DFT results

crystal, symmetry, system, lab value, theory, remark, result
RhAg3, Cmmm, -, -, DFT (PBEsol), -, calculated VBM–CBM gap 0.00 eV
BiSbTe3, -, 2D form, -, PBE+D3(BJ), -, electron affinity χ 4.38 eV
Fe2HfMgRe2, "Pm, monoclinic", -, -, AM05, doubtful: it includes the strain energy of another functional's geometry, enthalpy of formation -0.08 eV per atom
monoclinic ZrO2, P21/c, -, "a = 5.145, b = 5.208 Å (monoclinic (baddeleyite), on the paper's own axes)", DFT (LDA), -, lattice constant a 5.087 Å; b 5.185 Å; c-axis length 5.241 Å